Formula & Symmetry & System & Functional & Remark & Result & experimental value \\
\hline
9R Li & - & - & r2SCAN & - & DOS near E$_{F}$ (about ±0.4 eV) 0.432 states/eV per atom & - \\
In$_{2}$GaAlAs$_{3}$P & Pmm2, #25 & - & PBE+D3 & - & formation energy referenced to the Pmm2 phases of In$_{2}$GaAlAs$_{4}$ and In$_{2}$GaAlP$_{4}$ 9.316 meV per atom & - \\
BiSbSe$_{2}$Te & R3m, #160 & 2D slab, 3L & HSE06@PBE & - & E$_{vac}$ − E$_{VBM}$ 5.5 eV & - \\
In2AlNSb2 & I-4m2 & (100) surface, 6.2 Å film & r2SCAN & doubtful: it includes the strain energy of another functional's geometry & surface energy γ 0.5 J m⁻² & - \\
CoPdGe$_{2}$ & P2$_{1}$, #4 & (100) surface, film thickness 14.3 Å & PBEsol & - & DOS near E$_{F}$ (about ±0.2 eV) 0.490 states/eV per atom & - \\
SnPtSe$_{4}$ & C2/m, #12 & 2D slab, 2L & PBE+D3(BJ) & - & E$_{vac}$ − E$_{VBM}$ 5.3 eV & - \\
Ta$_{2}$C & - & (10$\bar{1}$0)-oriented film, thickness: approx. 8 Å & PBEsol & - & a-axis lattice constant 3.097 Å; b-axis lattice constant 4.925 Å; mean NN distance 2.137 Å; thickness between the outermost atoms 6.700 Å & - \\
HfZrCN & R3m, #160 & (11$\bar{2}$0) surface, film thickness 6.5 Å & rev-vdW-DF2 & doubtful: it includes the strain energy of another functional's geometry & surface energy γ 3.5 J m⁻² & - \\
NaLiTaNbO6 & R3 & - & PBE & - & hole eff. mass (directional harmonic avg.) 2.314 m_0 & - \\
CaTiB$_{4}$C$_{4}$ & P4/m, #83 & neutral vacancy on the titanium sublattice ($\mathrm{V_{Ti}}$), supercell size: 40 atoms & PBEsol & - & average outward breathing displacement of the defect's nearest neighbours 0.031 Å; maximum host-atom displacement 0.271 Å & - \\
Li$_{2}$Pd$_{4}$BiAsO$_{8}$ & P4mm, #99 & - & PBE & - & volume per atom 13 Å³/atom & - \\
Ga$_{3}$Al$_{2}$P$_{4}$As & Imm2, #44 & (100) surface, film thickness 3.9 Å & PBE & - & electron affinity χ 3.7 eV & - \\
L12 Ni$_{3}$Fe & - & - & WC & - & net magnetic moment μ 1.2 Bohr magnetons per atom & saturation moment per atom = 1.22 μB (single crystal, 300 K, atomically ordered, volume magnetization) \\
hexagonal Y$_{2}$O$_{3}$ & P$\bar{3}$m1, #164 & - & MACE-MPA-0 (machine-learned potential) & - & volume per atom 14 Å³/atom & Y2O3 (Ia-3): volume = 14.89 Å³/atom (diffraction) \\
rock-salt LaAs & Fm-3m & (110) surface, 15.3 Å film & r2SCAN & - & surface energy γ 1.2 J m⁻² & - \\
Sn$_{2}$SiGeO$_{8}$ & Immm, #71 & - & PBEsol & - & volume per atom 10 Å³/atom & - \\
PtNiGeSi & P2$_{1}$, #4 & (100) surface, film thickness 14.6 Å & PET-OMat-S (machine-learned potential) & - & surface energy γ 0.7 J m⁻² & - \\
Zn$_{4}$Se$_{3}$S & P$\bar{4}$3m, #215 & - & MS2 & doubtful: it includes the strain energy of another functional's geometry & formation energy referenced to the F$\bar{4}$3m phases of ZnS and ZnSe 6.600 meV per atom & - \\
BiSb$_{3}$ & R3m, #160 & (11$\bar{2}$0) surface, film thickness 6.6 Å & PBEsol & doubtful: the gap is so narrow that the bands may be crossed or inverted & calculated VBM–CBM gap 0.1 eV & - \\
Cd3SSeTe & Imm2 & (100) surface, 6.6 Å film & MACE-MPA-0 (machine-learned potential) & - & surface energy γ 0.3 J m⁻² & - \\
Hf$_{2}$Sn$_{2}$Se$_{3}$S$_{5}$ & Cm, #8 & 2D slab, 1 monolayer & PBE+D3(BJ) & doubtful & E$_{vac}$ − E$_{VBM}$ 6.2 eV & - \\
LaYO$_{3}$ & P2$_{1}$/m, #11 & (010) surface, film thickness 7.5 Å & vdW-DF-C09 & - & E$_{vac}$ − E$_{VBM}$ 4.2 eV & - \\
Li$_{2}$TaNbO$_{6}$ & R3, #146 & - & PBE & - & formation energy referenced to the R$\bar{3}$ phases of LiNbO$_{3}$ and LiTaO$_{3}$ 1.588 meV per atom & - \\
CdZnSn$_{2}$O$_{6}$ & R3, #146 & neutral vacancy on the cadmium sublattice ($\mathrm{V_{Cd}}$), supercell size: 40 atoms & PBEsol & - & average outward breathing displacement of the defect's nearest neighbours 0.056 Å; maximum host-atom displacement 0.203 Å & - \\